Calculated properties

cubic rubidium hexabromostannate by optB86b-vdW -> calculated minimum direct band gap 0.99 eV
rock-salt europium sulfide by r2SCAN+D3 -> net magnetization 3.50 μB per atom [observed: saturation moment per atom = 3.44 μB (NaCl type, 0 K)]
beryllonite (sodium beryllium phosphate) by r2SCAN0 -> calculated E_gap 8.95 eV
alpha-manganese sulfide [No. 225] by PBEsol -> spin magnetic moment of Mn 2.98 μB [observed: ordered moment = 5 μB (α, for Mn, 4.2 K)]
garnet-type Co₃Al₂Si₃O₁₂ by HSEsol -> E_form -2.61 eV/atom
BiTaO4 [Pnna] by optB88-vdW -> E_form -2.46 eV/atom
CsCdInTe₃ [No. 15] by MS2 -> E_form -0.65 eV/atom
2H-tungsten diselenide by PBEsol -> E_form -0.60 eV/atom [observed: formation enthalpy = -190 kJ/mol (at 298 K)]
orthorhombic silicon phosphide by SCAN -> unit-cell parameter a 3.514 Å, cell length b 20.486 Å, cell length c 14.297 Å [observed: a = 3.526, b = 20.563, c = 13.666 Å (single crystal, 293 K, single-crystal X-ray diffraction, on the paper's own axes)]
chalcopyrite ZnSnAs2 [I-42d] by BLYP -> sound velocity, longitudinal 4.06 km s⁻¹, v_T 2.40 km s⁻¹, Θ_D 258 K [observed: transverse speed of sound = 2.49 km/s, Debye temperature = 271 K (from data near 4 K, thermal conductivity)]
paraelectric cesium dihydrogen phosphate by LDA -> average volume per atom 13.5 Å³ per atom [observed: volume = 14.67 Å³/atom (diffraction)]
zircon-type cerium vanadate by r2SCAN+rVV10 -> isotropic shear modulus 37.6 GPa, effective isotropic Young modulus Y 101 GPa, Poisson's ratio of a randomly oriented polycrystal 0.349, second-order elastic constant C11 206 GPa, second-order elastic constant C12 29.0 GPa, second-order elastic constant C13 69.4 GPa
Fe3Al2Si3O12 [Ia-3d] by PET-OMat, Reuss's bound at 300 K, on a structure that the potential relaxed and DFT didn't -> bulk modulus K 149 GPa [observed: bulk modulus = 175 GPa (almandine, 298 K, isothermal, Reuss, from equation of state)]
orthorhombic lithium copper vanadate by HSE06+D3 -> E_form -1.91 eV/atom
pyrite-type silicon diphosphide by PBE -> unit-cell parameter a 5.743 Å [observed: a = 5.707 Å (298 K, diffraction)]
half-Heusler LaPdBi by MS2 -> unit-cell parameter a 6.856 Å [observed: a = 6.82 Å]
BGSe [No. 7] by r2SCAN-L -> unit-cell parameter a 7.711 Å, cell length b 6.603 Å, cell length c 14.896 Å, crystallographic angle β 120.99 ° [observed: a = 7.625, b = 6.511, c = 14.702 Å (X-ray diffraction, on the paper's own axes)]
rutile magnesium fluoride by PBE0 -> unit-cell parameter a 4.639 Å, cell length c 3.056 Å [observed: a = 4.621 Å (tetragonal)]
orthorhombic calcium zirconate by LDA -> second-order elastic constant C33 277 GPa, second-order elastic constant C44 82.8 GPa, second-order elastic constant C66 96.8 GPa
Pb₃(B₃O₇)(NO₃) [No. 62], at the r2SCAN geometry by LC-ωPBE -> calculated minimum direct band gap 9.59 eV
copper(I) thiocyanate [No. 61] by LDA -> average volume per atom 15.0 Å³ per atom [observed: volume = 16.53 Å³/atom (diffraction)]
cobalt phosphorus trisulfide [No. 12] by B3LYP (remark: it relaxed far from the starting structure) -> unit-cell parameter a 6.036 Å, cell length b 10.466 Å, cell length c 11.159 Å, crystallographic angle β 103.39 ° [observed: a = 5.899, b = 10.214, c = 6.666 Å (298 K, synchrotron powder XRD, on the paper's own axes)]
Ag₂PdO₂ [No. 71], at the r2SCAN geometry by DD-r2SCANH with spin-orbit coupling -> calculated E_gap 0.96 eV
BiO(IO3) [Pca21], on the r2SCAN+rVV10 structure by G0W0 and the Bethe-Salpeter equation, for the lowest exciton, which may be dark or indirect (remark: estimated for the indirect exciton, with the direct one at 3.88 eV) -> calculated opt. band gap 3.66 eV [observed: optical gap = 3.13 eV (orthorhombic, powder, 298 K, indirect, UV-vis diffuse reflectance)]
phenacite-type lithium molybdate by r2SCAN -> sound velocity, longitudinal 4.93 km s⁻¹, v_T 2.48 km s⁻¹, Θ_D 344 K
LuCoC₂ [No. 38] by vdW-DF3-opt2 -> net magnetization 0.00 μB per atom
zinc phosphorus trisulfide [No. 12] by PBEsol -> unit-cell parameter a 5.909 Å, cell length b 10.237 Å, cell length c 6.902 Å, crystallographic angle β 106.36 ° [observed: a = 5.958, b = 10.325, c = 6.765 Å (monoclinic layered, single crystal, single-crystal XRD, on the paper's own axes)]
reedmergnerite (NaSi₃BO₈) by HSEsol -> calculated E_gap 7.11 eV
lanthanum oxysulfate [No. 15] by MS2 -> E_form -2.80 eV/atom
diamond-cubic Ge [Fd-3m] by MS2 -> second-order elastic constant C33 128 GPa, second-order elastic constant C44 67.3 GPa, second-order elastic constant C66 67.3 GPa [observed: C44 = 66.66 GPa (single crystal, 298 K)]
PrFe4P12 [Im-3] by vdW-DF3-opt2 -> second-order elastic constant C33 333 GPa, second-order elastic constant C44 116 GPa, second-order elastic constant C66 116 GPa
A15 Ti₃Ir [No. 223] by r2SCAN+rVV10 -> unit-cell parameter a 4.989 Å [observed: a = 5 Å (A15)]